Computed values

* Li2CuAgO4 (No. 25): HISS (remark: doubtful) calculated band gap 0.29 eV
* Mg3Zn4Cd2Se9 (Cm): SCAN calculated band gap 1.79 eV
* MgLaRhSi2 (No. 22): HSE06 calculated band gap 0.00 eV
* LaAgMoWO8 (No. 82): HSE06 calculated band gap 4.42 eV
* Ba2BiNbO6 (C2/m), (010) surface, 9.0 Å film: HISS calculated band gap 1.96 eV [measured: Ba2BiNbO6 (double perovskite, R-3): band gap 2.8 eV (film, 300 K, UV-vis-NIR absorption)]
* BaLaAgS3 (No. 11): HSE06 calculated band gap 2.37 eV
* LaFeSi3 (No. 107), (100) slab, 8.3 Å slab: HSE06 calculated band gap 0.00 eV
* Mg2CdHgZn2Te6 (No. 5): AM05 calculated band gap 1.08 eV
* V5Pd (No. 12), (100) slab, 13.3 Å slab: HISS calculated band gap 0.00 eV
* CuAg3Hg2Sn2S4Se4 (No. 1): HSE06 calculated band gap 0.42 eV
* Sn7C (No. 215): HSE06 calculated band gap 0.00 eV
* CrAl4, (101) surface slab, ~12 Å slab cut parallel to {215} of the tetragonal parent structure, with In occupying the outermost Al sites: HSE06 calculated band gap 0.00 eV
* Cd4SeTe2S (No. 6): BLYP (remark: doubtful: the gap is so narrow that the bands may be crossed or inverted) calculated band gap 0.05 eV
* BaMgGa3, (100) surface slab, thickness ~14 Å, Al replacing the outermost Ga atoms: GGA-PBEsol calculated band gap 0.00 eV
* Ti2Nb2CN3 (No. 123): HSE06 calculated band gap 0.00 eV
* MgCd3Hg4Se8 (C2): r²SCAN calculated band gap 1.33 eV